DFT results

1. S4 Sn1 Zr1, isolated sheet, +1% in-plane uniaxial strain perpendicular to the shortest lattice vector: HSE06 hybrid DFT calculated minimum direct band gap 1.739 eV
2. In2 Li1 Mg1 [F-43m]: PET-MAD-S 1.6 (machine-learned potential) ΔE_f -0.1 eV atom⁻¹
3. wurtzite ZnTe [P63mc]: DFT-LDA atomic volume 27 Å3/atom; vs experiment: volume 27.59 Å³/atom (diffraction)
4. GeSi5N8 [Pm], -1% biaxial strain in the (010) plane: PET-OMAD-S (machine-learned potential) atomic volume 11 Å3/atom